How well do first-principles methods describe Ti2SnC MAX phase (P63/mmc)?

### Lattice constant c
| source | value | notes |
|---|---|---|
| optB86b-vdW | 13.67 Å | calculated |
| vdW-DF3-opt2 | 13.67 Å | calculated |
| DFT-PBE | 13.79 Å | calculated |
| OFR2 | 13.64 Å | calculated |
| PBE0 | 13.76 Å | calculated |
| vdW-DF2 | 14 Å | calculated |
| r2SCAN+D4 | 13.7 Å | calculated |
| DFT-r2SCAN | 13.72 Å | calculated |
| LAK | 13.85 Å | calculated |
| DFT (LDA) | 13.51 Å | calculated |
| DFT-PBEsol | 13.63 Å | calculated |
| revPBE+D3 | 13.55 Å | calculated |
| DFT-HSE06 | 13.77 Å | calculated |
| rev-vdW-DF2 | 13.68 Å | calculated |
| measured | 13.63 Å | Cr2AlC type |
| measured | 13.679 Å | 211 MAX phase |
| measured | 13.67 Å | MAX phase |

### Lattice constant a
| source | value | notes |
|---|---|---|
| AM05 | 3.134 Å | calculated |
| optB88-vdW | 3.176 Å | calculated |
| r2SCANh | 3.148 Å | calculated |
| LAK | 3.193 Å | calculated |
| B3LYP | 3.184 Å | calculated |
| PBE0 | 3.136 Å | calculated |
| r2SCAN+D4 | 3.155 Å | calculated |
| rev-vdW-DF2 | 3.16 Å | calculated |
| DFT-r2SCAN | 3.169 Å | calculated |
| DFT (LDA) | 3.113 Å | calculated |
| DFT-PBEsol | 3.139 Å | calculated |
| revPBE | 3.19 Å | calculated |
| DFT-HSE06 | 3.141 Å | calculated |
| DFT-PBE | 3.176 Å | calculated |
| measured | 3.164 Å | 211 MAX phase, hexagonal, powder, 300 K, synchrotron XRD |
| measured | 3.16 Å | MAX phase |